Compound; Symmetry; System; Functional; Remark; Result; measured
TiFe4Zn; F-43m; neutral Fe vacancy, 24-atom cell; v2-sregTM; doubtful; "DOS near EF (about ±0.4 eV) 0.858 states/eV per atom; spin polarization P close to the Fermi level -28.76 %; total spin moment per cell 26.3 Bohr magnetons; largest atomic spin magnetic moment 2.257 Bohr magnetons"; -
TiWMoAl; F-43m; -; rev-vdW-DF2; doubtful: it includes the strain energy of another functional's geometry; formation enthalpy -0.11 eV atom⁻¹; -
karrooite (MgO5Ti2); -; substitutional antimony on the titanium site, substitution level 1/12; PET-OMat-S+D3(BJ) (machine-learned potential); -; energy of substitution 5.40 eV; -
Ga2Rh3V(110) surface; P4/mmm, tetragonal; thickness t = 8.0 Å; PBEsol; -; DOS near EF (about ±0.2 eV) 0.665 states/eV per atom; -
CuGeHf2; -; thin film exposing the (010) face, film thickness ~8 Å, plane indexed on the ordered lattice, Au replacing the outermost Cu atoms; PBEsol; -; DOS near EF (about ±0.2 eV) 0.781 states/eV per atom; -
fluorite CaF2; -; substitutional tungsten on the calcium site, substitution level 1/8; PBEsol; -; "computed maximum bandgap in the neighbourhood of the Fermi energy 4.509 eV; computed HOMO-LUMO energy gap ΔEHL 0.077 eV"; undoped CaF2 (Fm-3m): band gap = 11.8 eV
Hf3Pt12Sc; P4/mmm, tetragonal; neutral hafnium-on-platinum antisite defect (site 1 of 5), supercell size: 32 atoms; r2SCAN; -; DOS near EF (about ±0.4 eV) 0.263 states/eV per atom; -
ordered Mg0.5Zn0.5S0.5Se0.5; Pm, monoclinic; substitutional chlorine on the selenium site (site 4 of 4), substitution level 1/8; PBEsol; doubtful: the moment doesn't fit the electron count, so bands are partly filled on this k-mesh; "total spin moment per cell 0.704 Bohr magnetons; largest atomic spin magnetic moment 0.115 Bohr magnetons"; -